Computed values

In2AgSn2 (P-3m1) by r2SCAN+D3(BJ) → ΔH_f 0.1 eV per atom
InGa6P7 (R3m) by PBEsol+D3 → reciprocal of the direction-averaged inverse hole effective mass 0.303 m_0
Nb3CoAl3Ga2 (P-62m) by PBEsol+DMFT → largest local d moment surviving at long times in the paramagnet 0.321 μ_B, largest instantaneous d-shell magnetic moment 1.762 μ_B, m*/m_band 1.255
NaSbTi2O6 (C2/m) by r2SCAN+D3(BJ)-ATM → reciprocal of the direction-averaged inverse hole effective mass 1.303 m_0
BaSrCu2 (P4/mmm) by DFT-PBEsol → atomic volume 27 Å3/atom
TiRu2Al3 (Pm) by PET-MAD-S 1.6 (machine-learned potential) → lowest q = 0 optical phonon frequency ν_opt (minus sign if imaginary) 117.1 cm⁻¹
TaPdGe2 (P4/nmm), on the lattice of TaCuGe2 by hybrid DFT (HSE06) → theoretical band gap 0.0 eV
columbite TiO2, +5.4% shear strain between [001] and [100] by r2SCAN+D3(BJ)-ATM → elastic strain energy 12.14 meV/atom, shear stress component 7.059 GPa
YScIn2N4 (P4/mmm), +2.4% biaxial strain in the (001) plane by MS-PBEl → elastic strain energy 11.94 meV/atom, average in-plane stress (σ_xx + σ_yy)/2 (tensile > 0) 6.460 GPa
Mg3V2O8 (Cmce), +1.2% uniaxial strain along [001] by DFT-PBEsol → static dielectric constant 9 [experiment: unstrained Mg3V2O8 (Cmce): static permittivity = 9.59 (polycrystal, microwave measurement at 13.69 GHz)]
CrSi2 (P6422) by DFT-PBEsol (remark: without LO-TO splitting) → maximum zone-center phonon frequency (no LO-TO splitting) 483 cm⁻¹ [experiment: highest zone-centre phonon = 456 cm⁻¹ (the highest Raman-active mode, at 295 K, by Raman spectroscopy, on a single crystal)]
CrPt2Ni2 (C2/m) by DFT (r2SCAN) (remark: not the ground state) → ρ 14.12 g/cm³, nearest-neighbor distance averaged over all atoms 2.594 Å, a-axis length 8.247 Å, unit-cell edge length b 3.782 Å, c-axis lattice parameter 5.859 Å, β angle of the conventional unit cell 133.9 °